DFT results

1. Al2AsP [No. 156]: GGA-PBEsol (remark: without LO-TO splitting) ω_max(Γ) 412 cm^-1
2. Cd4ZnSeS4 [Cm], +1.2% uniaxial strain along [010]: BLYP strain energy 0.590 meV per atom, σ_uniaxial (tensile > 0) 0.614 GPa
3. Mn2AlB2 MAB phase [Cmmm], -1.2% uniaxial strain along [100]: GGA-PBE a-axis length 2.858 Å, b-axis length 11.14 Å, cell length c 2.837 Å, volumetric mass density 5.826 g cm⁻³, avg. NN distance rNN 2.002 Å, smallest first-neighbour distance of boron 1.739 Å [experiment: Mn2AlB2 (Cmmm): a = 2.923, b = 11.07, c = 2.899 Å (powder X-ray diffraction, on the paper's own axes)]
4. BrGe2P, sheet, +1.2% biaxial strain in its plane: DFT-LDA conduction band minimum below the vacuum level 4.88 eV
5. AlIn2N2Sb [No. 156]: LAK (remark: doubtful) average DOS within approximately ±0.2 eV of the Fermi level 0.205 states/eV per atom
6. As6GaIn7Sb2 [No. 6], +1.6% biaxial strain in the (100) plane: PET-OMat-S (machine-learned potential) cell volume per atom 31.2 Å3/atom
7. GST225 (Ge2Sb2Te5) [No. 8], +2% biaxial strain in the (001) plane: HSE theoretical Eg 0.00 eV [experiment: unstrained Ge2Sb2Te5 (amorphous): optical gap = 0.7 eV (optical absorption)]
8. GeN2OSi [No. 9]: GLLB-SC electron band mass 0.44 m_0
9. germanium(IV) selenide (GeSe2) [No. 122]: GGA-PBEsol hole effective mass mh* harmonically averaged over directions 0.372 m_0
10. AsGaInSb [No. 160], -1.5% biaxial strain in the (0001) plane: PBE+D3(BJ) cell volume per atom 28.6 Å3/atom
11. AgAlZn2 [No. 216]: GGA-PBE theoretical Eg 0.00 eV
12. Ga5PAs4 [I-4]: PBE0 theoretical Eg 1.93 eV [experiment: GaP0.2As0.8 (alloy, F-43m): band gap = 1.67 eV (polycrystal, 1e+17 carriers per cm³, 300 K, direct, electroreflectance)]
13. silver hydrogen difluoride (AgHF2) [No. 166], on the lattice of NaHF2: RPBE theoretical Eg 1.81 eV
14. rock salt caesium bromide: GGA-PBEsol static dielectric constant ε0 5.8 [experiment: CsBr (CsCl structure, Pm-3m): static permittivity = 6.57 (200 K)]
15. Ba3Bi2Sr [No. 71], -1.5% biaxial strain in the (010) plane: DFT-LDA theoretical Eg 0.00 eV
16. Co2NiPt [No. 47]: GGA-PBEsol magnetization M 1.12 Bohr magnetons per atom
17. PtCo2Si3 [P4/mmm]: GGA-PBEsol formation energy from the elements -0.42 eV atom⁻¹
18. tripotassium orthovanadate (K3VO4) [No. 121]: r2SCAN+SOC (remark: doubtful) electron band mass 0.90 m_0
19. CaGaHSn [No. 156]: HSE theoretical Eg 0.63 eV
20. HfO4Zr [No. 26]: MACE-MPA-0 (machine-learned potential) cell volume per atom 12.2 Å3/atom
21. CoCu2Ni2 [No. 166], -0.5% biaxial strain in the (10-10) plane: PET-OMat-S (machine-learned potential) strain energy 0.540 meV per atom, mean in-plane stress (negative in compression) -1.552 GPa
22. CuGaCr4S8 [F-43m]: GGA-PBE formation energy from the elements -0.71 eV atom⁻¹
23. NiFeSeTe [Pmm2]: rev-vdW-DF2 cell volume per atom 19.5 Å3/atom
24. Li2NbVF6 [R3], +3.38% shear strain between [0001] and [11-20]: GGA-PBEsol (remark: doubtful) electron band mass 2.23 m_0